WHf2Si2C5 (space group R3m) was studied in PET-OMAD-S (machine-learned potential) (remark: without LO-TO splitting), where its highest Γ-point phonon frequency equals 818 cm-1.

Within r2SCAN meta-GGA, Hf8Si (space group I4/mmm) is found to have a cell length a of 9.382 Å, a lattice parameter c of 4.274 Å, a theoretical density of 12.85 g/cm³ and a mean nearest-neighbour distance of 3.039 Å.

In experiments on unstrained CuZn (zhanghengite, Pm-3m), the density is 8.32 g/cm³ (calculated from X-ray cell). In experiments on unstrained CuZn (β-brass, CsCl type, Pm-3m), a = 2.94 Å (298 K). beta-brass (CuZn) (space group Pm-3m) ((111) in-plane biaxial strain of +1.5%) was studied in DFT (PBEsol), where its cell length a equals 2.934 Å, its theoretical density equals 8.477 g/cm³, its mean nearest-neighbour distance equals 2.502 Å, its shortest Cu–neighbor distance in the first coordination shell equals 2.502 Å, its longest Cu bond length in the first coordination shell equals 2.554 Å and its lattice strain perpendicular to the (111) planes equals -0.847 %.

ZrCo3B2 (space group P6/mmm) was studied in r2SCAN meta-GGA, where its electronic DOS in a window of about ±0.2 eV centered on the Fermi energy equals 0.493 states/eV per atom.

Within r2SCAN50, Cd6S4SeTe (space group Cm) is found to have a calculated Eg (direct) of 3.487 eV.

Within HSE06 hybrid DFT, monoclinic Cu2GeS3 (space group Cc) is found to have a median photon energy of the optical transitions of 4.744 eV.

C6H12N2S4 (space group P-1) (2 GPa) was studied in mTASK (remark: doubtful), where its harmonic mean of the directional hole effective masses equals 1.865 m_0.

In the lab, CsPbBr3 (Pnma) shows a hole mass of 0.24 m_e (single crystal, angle-resolved photoelectron spectroscopy). tetragonal cesium lead bromide was studied in r2SCAN meta-GGA, where its harmonic mean of the directional hole effective masses equals 0.244 m_0.

Within r2SCAN+SOC, Mg2GaN (space group R-3m) is found to have an electronic DOS in a window of about ±0.2 eV centered on the Fermi energy of 0.240 states/eV per atom and a Fermi velocity averaged over the Fermi surface of 6.432 10⁵ m/s.

Measurements on Zn3N2 (Ia-3) find an optical gap of 1.25 eV (film, optical transmission). Within HSE12, zinc nitride (space group P6_3/mmc) is found to have a calculated band gap of 1.0 eV.

Ni2PdCuIn8 (space group P422) was studied in vdW-DF2, where its heat of formation equals 0.0 eV per atom.

Within PET-MAD-S 1.6 (machine-learned potential), In5AlP6 (space group C2/m) is found to have a heat of formation of -0.1 eV per atom.